Simulation summary

silicon-I
functional: DFT-r2SCAN
volume: 20.1 Å³ per atom
experiment: volume 20.02 Å³/atom (300 K, diffraction)

MnFe6Pt (Cmmm)
functional: PET-OMat-S (machine-learned potential)
formation energy from the elements: 0.00 eV atom⁻¹

Ga5InAs6 (P3m1)
functional: DFT-PBEsol
volume: 23.9 Å³ per atom

orthorhombic Zr8Co3Cu (C222, no. 21)
functional: DFT-PBE
formation energy from the elements: -0.23 eV atom⁻¹

tetragonal SnSrTi2O6 (P4mm, no. 99)
functional: DFT-PBE
remark: doubtful: it includes the strain energy of another functional's geometry
formation energy from the elements: -2.64 eV atom⁻¹

BaCaSn2O6 (P4/mmm)
functional: rigid-ion Morse (force field)
remark: without LO-TO splitting
highest phonon wavenumber at q = 0 (without LO–TO splitting): 800 cm^-1

rocksalt lead(II) selenide (Fm-3m, no. 225)
functional: DFT-PBEsol
remark: doubtful: the gap is so narrow that the bands may be crossed or inverted
calculated E_gap: 0.11 eV
experiment: band gap 0.27 eV (cubic, 300 K)

rocksalt silver(I) fluoride, [001] axis strained uniaxially by +1.2%
functional: optB88-vdW
energy difference ΔE with respect to the unstrained lattice: 0.241 meV atom⁻¹
uniaxial tensile stress (negative in compression): 0.469 GPa

orthorhombic ordered Zr0.5Hf0.5TaN2 (Cmmm, no. 65), external pressure of 3 GPa
functional: DFT-PBEsol
DOS near EF (about ±0.2 eV): 0.380 states/eV per atom

trigonal ordered Al0.5Ga0.5N (P3m1, no. 156)
functional: DFT-PBEsol
remark: without LO-TO splitting
highest phonon wavenumber at q = 0 (without LO–TO splitting): 699 cm^-1

tetragonal NiCuAl2 (P4/mmm, no. 123), under biaxial strain of -1% in the (001) plane
functional: DFT-PBEsol
DOS near EF (about ±0.2 eV): 0.221 states/eV per atom

cubic ordered InSb0.25As0.75 (P-43m, no. 215)
functional: TPSS
formation energy from the elements: -0.16 eV atom⁻¹